Crystal & Space group & System & Theory & Average volume per atom [Å³/atom] & expt. \\
\hline
zinc-blende indium antimonide & F$\bar{4}$3m, no. 216 & +1.2% strain applied along the [110] axis & SCAN & 35 & unstrained InSb (F-43m): volume 33.85 Å³/atom (diffraction) \\
Ga2Al3N5 & R3m & - & DFT-PBEsol & 11 & - \\